First-principles data

SevenNet-0 (machine-learned potential) predicts that Ba3Hf2TiO9 (space group P-3m1) has a mean atomic volume of 14.2 Å^3/atom.
r²SCAN predicts that orthorhombic Au$_5$Os (space group Cmmm) has a mean atomic volume of 16.9 Å^3/atom.
LDA gives orthorhombic AlAs$_3$Ga$_3$P (space group Pmm2) (uniaxial strain ε = -1.5% along [010]) a mean atomic volume of 21.6 Å^3/atom.
LDA gives cubic aluminium nitride (space group Fm$\bar{3}$m) (-1% biaxial strain parallel to (110)) a mean atomic volume of 8.0 Å^3/atom. Experiment gives unstrained AlN (P63mc) a volume of 10.43 Å³/atom (diffraction).
LDA gives rhombohedral Bi$_2$CaO$_6$Sn (space group R3) a mean atomic volume of 14.1 Å^3/atom.
HSE06 predicts that stannite Cu$_2$HgSiTe$_4$ (space group I$\bar{4}$2m) has a mean atomic volume of 28.2 Å^3/atom.
LDA predicts that KSrP (space group F-43m) has a mean atomic volume of 31.6 Å^3/atom.
r²SCAN predicts that monoclinic Br$_4$InNa$_2$Tl (space group P2/m) (uniaxial strain ε = -1.5% along [100]) has a mean atomic volume of 31.2 Å^3/atom.
LDA gives monoclinic Al$_2$Ga$_2$STe$_5$ (space group Cm) (remark: doubtful: this method may have relaxed the cell to another structure than the given one) a mean atomic volume of 26.7 Å^3/atom.
GFN1-xTB (tight binding) predicts that tetragonal AlGaIn₂N₄ (space group P-42m, No. 111) (-2% biaxial strain in the (001) plane) has a mean atomic volume of 14.5 Å^3/atom.
HSE12s gives RaAuOF (space group P4/nmm) a mean atomic volume of 18.3 Å^3/atom.
optPBE-vdW gives hexagonal zirconium(II) oxide (uniaxial strain ε = +1.6% along [1$\bar{1}$00]) a mean atomic volume of 13.2 Å^3/atom. In experiments on unstrained ZrO (Fm-3m), the volume is 12.33 Å³/atom (diffraction).